Calculated properties

Ca2PdPt3Ge4 (P-4m2) / r2SCAN meta-GGA / bare conduction-electron plasma energy Ep 4.73 eV / lowest unscreened intraband plasma energy over electric-field directions 2.59 eV / ħω of the lowest plasmon 14.99 eV / localised surface plasmon Q factor (−ε1/ε2) for 633 nm light 0.92 / solar absorptance αs (opaque) 34 % / visible transmittance T_vis at a film thickness of 10 nm 39 %
Y2RhAuIn4 (Amm2, no. 38) / r2SCAN meta-GGA / bare conduction-electron plasma energy Ep 3.65 eV / lowest unscreened intraband plasma energy over electric-field directions 2.80 eV / ħω of the lowest plasmon 12.50 eV / localised surface plasmon Q factor (−ε1/ε2) for 633 nm light 0.08 / solar absorptance αs (opaque) 44 % / visible transmittance T_vis at a film thickness of 10 nm 25 %
MoNi2Rh (Pnma, no. 62) / r2SCAN meta-GGA / bare conduction-electron plasma energy Ep 3.25 eV / lowest unscreened intraband plasma energy over electric-field directions 2.59 eV / ħω of the lowest plasmon 9.87 eV / solar absorptance αs (opaque) 34 % / visible transmittance T_vis at a film thickness of 10 nm 7 % / width of the hyperbolic frequency range 0.00 eV
TiNbFeCo (F-43m) / r2SCAN meta-GGA / bare conduction-electron plasma energy Ep 3.94 eV / ħω of the lowest plasmon 16.37 eV / solar absorptance αs (opaque) 43 % / visible transmittance T_vis at a film thickness of 10 nm 17 % / mean interband ε″ (800–2500 nm) 30
Mg3Pt12Ge (P4/mmm, no. 123) / r2SCAN meta-GGA / bare conduction-electron plasma energy Ep 4.55 eV / lowest unscreened intraband plasma energy over electric-field directions 3.81 eV / ħω of the lowest plasmon 20.23 eV / localised surface plasmon Q factor (−ε1/ε2) for 633 nm light 0.06 / solar absorptance αs (opaque) 36 % / visible transmittance T_vis at a film thickness of 10 nm 14 %
ZrCoRhIn (F-43m, no. 216) / r2SCAN meta-GGA / bare conduction-electron plasma energy Ep 3.33 eV / ħω of the lowest plasmon 14.02 eV / solar absorptance αs (opaque) 51 % / visible transmittance T_vis at a film thickness of 10 nm 21 % / mean interband ε″ (800–2500 nm) 21
CaNi3Sn2 (P63/mmc, no. 194) / r2SCAN meta-GGA / bare conduction-electron plasma energy Ep 4.66 eV / lowest unscreened intraband plasma energy over electric-field directions 2.00 eV / ħω of the lowest plasmon 13.34 eV / localised surface plasmon Q factor (−ε1/ε2) for 633 nm light 0.28 / solar absorptance αs (opaque) 43 % / visible transmittance T_vis at a film thickness of 10 nm 41 %
ZrPt4 (Imma, no. 74) / r2SCAN meta-GGA / bare conduction-electron plasma energy Ep 3.64 eV / lowest unscreened intraband plasma energy over electric-field directions 2.76 eV / ħω of the lowest plasmon 12.02 eV / solar absorptance αs (opaque) 40 % / visible transmittance T_vis at a film thickness of 10 nm 15 % / width of the hyperbolic frequency range 0.00 eV
Ba2Rh3InSn4 (P-4m2) / r2SCAN meta-GGA / bare conduction-electron plasma energy Ep 3.73 eV / lowest unscreened intraband plasma energy over electric-field directions 2.35 eV / ħω of the lowest plasmon 11.40 eV / localised surface plasmon Q factor (−ε1/ε2) for 633 nm light 0.36 / solar absorptance αs (opaque) 42 % / visible transmittance T_vis at a film thickness of 10 nm 39 %
Mn2AlC (R3m, no. 160) / r2SCAN meta-GGA / bare conduction-electron plasma energy Ep 2.77 eV / lowest unscreened intraband plasma energy over electric-field directions 2.44 eV / ħω of the lowest plasmon 13.64 eV / solar absorptance αs (opaque) 48 % / visible transmittance T_vis at a film thickness of 10 nm 20 % / width of the hyperbolic frequency range 0.00 eV
CuS (P63mc) / r2SCAN meta-GGA / bare conduction-electron plasma energy Ep 5.06 eV / ħω of the lowest plasmon 2.46 eV / photon-energy span of the clear window above the plasmon 0.05 eV / localised surface plasmon Q factor (−ε1/ε2) for 633 nm light 4.8 / solar absorptance αs (opaque) 31 % / visible transmittance T_vis at a film thickness of 10 nm 88 % [experiment: CuS (P63/mmc): plasma energy = 4.5 eV (nanostructure, Drude fit)]
InGa9Sn2 (P4/mmm, no. 123) / r2SCAN meta-GGA / bare conduction-electron plasma energy Ep 8.65 eV / lowest unscreened intraband plasma energy over electric-field directions 6.41 eV / ħω of the lowest plasmon 13.36 eV / localised surface plasmon Q factor (−ε1/ε2) for 633 nm light 2.3 / solar absorptance αs (opaque) 11 % / visible transmittance T_vis at a film thickness of 10 nm 10 %
La4P2SeBr (P2/m, no. 10) / r2SCAN+rVV10 / bare conduction-electron plasma energy Ep 3.33 eV / lowest unscreened intraband plasma energy over electric-field directions 2.53 eV / ħω of the lowest plasmon 1.84 eV / photon-energy span of the clear window above the plasmon 0.00 eV / solar absorptance αs (opaque) 54 % / visible transmittance T_vis at a film thickness of 10 nm 80 %
Hf4CuAlN2 (P-6m2, no. 187) / r2SCAN meta-GGA / bare conduction-electron plasma energy Ep 3.49 eV / lowest unscreened intraband plasma energy over electric-field directions 2.00 eV / ħω of the lowest plasmon 15.51 eV / solar absorptance αs (opaque) 45 % / visible transmittance T_vis at a film thickness of 10 nm 31 % / width of the hyperbolic frequency range 0.00 eV
Sc6Ru5Ga (Immm, no. 71) / r2SCAN meta-GGA / bare conduction-electron plasma energy Ep 4.14 eV / lowest unscreened intraband plasma energy over electric-field directions 3.75 eV / ħω of the lowest plasmon 11.72 eV / solar absorptance αs (opaque) 41 % / visible transmittance T_vis at a film thickness of 10 nm 32 % / width of the hyperbolic frequency range 0.00 eV
NbFe4B2 (Cmmm, no. 65) / r2SCAN meta-GGA / bare conduction-electron plasma energy Ep 4.40 eV / lowest unscreened intraband plasma energy over electric-field directions 4.15 eV / ħω of the lowest plasmon 20.51 eV / localised surface plasmon Q factor (−ε1/ε2) for 633 nm light 0.20 / solar absorptance αs (opaque) 37 % / visible transmittance T_vis at a film thickness of 10 nm 22 %